Simulation summary

Within PBEsol, wurtzite GaAs [P63mc, #186] is found to have a V/N of 23 Å³/atom. In the lab, GaAs (F-43m) shows a volume of 22.59 Å³/atom (diffraction).

Ga2In2PAs3 [Pmm2, #25] was studied in HSE06, where its CBM effective mass equals 0.05 m0.

Within r²SCAN-L, Ir3Si2 [P-3m1] is found to have a mean density of states in a window of roughly ±0.4 eV centred on EF of 0.214 states/eV per atom.

Within LDA, TaNb intermetallic [R-3m, #166] is found to have a mean density of states in a window of roughly ±0.4 eV centred on EF of 0.957 states/eV per atom.

Within MACE-MPA-0 (machine-learned potential), Sr3CaCuAgSb2 [Pmm2, #25] (1/1 SL) is found to have an E_form of -0.6 eV/atom.

Within AM05, K2Al2SeS3 [Cm, #8] is found to have a hole effective mass mh* harmonically averaged over directions of 0.688 m0.

Within PBEsol+DMFT, RhAuIn4 intermetallic [P4/mmm, #123] is found to have a max. long-lived d moment (PM state) of 0.000 μB, a max. instantaneous d moment of 1.099 μB and a quasi-particle mass in units of the bare band mass of 1.030.

RhAuCd2In2 intermetallic [P4mm, #99] (1/1 SL) was studied in HSE06, where its theoretical bandgap equals 0.0 eV.

tetragonal Mo2B was studied in HSE06, where its V/N equals 12 Å³/atom. When Mo2B (I4/mcm) is measured, the volume is 12.15 Å³/atom (diffraction).

Within MACE-MPA-0 (machine-learned potential), Hf4V intermetallic [C2/m, #12] is found to have an E_form of 0.1 eV/atom.

Within PBEsol, 2H-SiC [P63mc, #186] is found to have a B0 of 222 GPa. Measurements on SiC (phase not stated) find a bulk modulus of 213.1 GPa (ceramic, hot-pressed, sample density 3.177 g/cm3, ultrasonic).

CsKNbVN4 [F-43m, #216] (1/1 SL) was studied in HSE06, where its CBM effective mass equals 0.34 m0.

Zr3CuAuIn intermetallic [Pmma, #51] (2/2 SL) was studied in PET-MAD-S 1.6 (machine-learned potential), where its B0 equals 99 GPa.

TaCuNiPd intermetallic [Pmm2, #25] (2/2 SL) was studied in PET-OMat-S (machine-learned potential), where its V/N equals 14 Å³/atom.

Within HSEsol, copper aluminum gallium telluride (Cu2AlGaTe4) [Pc, #7] (2/2 SL) is found to have a theoretical bandgap of 1.4 eV. In experiments on Cu2AlGaTe4 (alloy, I-42d), the band gap is 1.45 eV (nanostructure).

Zr8NiPtGa2 intermetallic [P422, #89] was studied in r²SCAN, where its mean density of states in a window of roughly ±0.4 eV centred on EF equals 1.137 states/eV per atom.

Within r²SCAN, YScC3N6 [Cm, #8] (1/1 SL) is found to have a calculated density of 3.229 g cm⁻³, an average distance from each atom to its closest neighbor of 1.412 Å, a lattice parameter a of 13.93 Å, a unit-cell parameter b of 3.660 Å, a c-axis lattice parameter of 5.146 Å and an angle β between the conventional lattice vectors a and c of 95.62 °.

Within r²SCAN, TaCo2 [Fd-3m] (remark: doubtful) is found to have a V/N of 13 Å³/atom. Experimentally, it has a volume of 12.59 Å³/atom (diffraction).

Ti2SeS [P-6m2, #187] (1/1 SL) was studied in TM, where its mean density of states in a window of roughly ±0.4 eV centred on EF equals 0.311 states/eV per atom.

Within PBEsol+DMFT, V2CGe MAX phase is found to have a theoretical bandgap of 0.0 eV. As measured, V2CGe (P63/mmc) has a band gap of 0 eV (MAX phase, a metal, no gap).

ZrMnZn3Cu [R3m] was studied in AM05, where its magnetization M equals 0.3 μB per atom.

radium nitride (RaN2) [C2/c, #15] was studied in r²SCAN, where its lattice parameter a equals 7.352 Å, its unit-cell parameter b equals 4.521 Å, its c-axis lattice parameter equals 7.538 Å, its calculated density equals 6.971 g cm⁻³, its average distance from each atom to its closest neighbor equals 1.733 Å and its angle β between the conventional lattice vectors a and c equals 105.0 °.

Within HSE06, Ga2RuIr [Fm-3m] (remark: doubtful: it includes the strain energy of another functional's geometry) is found to have an E_form of -0.6 eV/atom.

Within r²SCAN, Mg2Au4AlGa intermetallic [P-3m1, #164] (1/1 SL) is found to have an E_form of -0.5 eV/atom.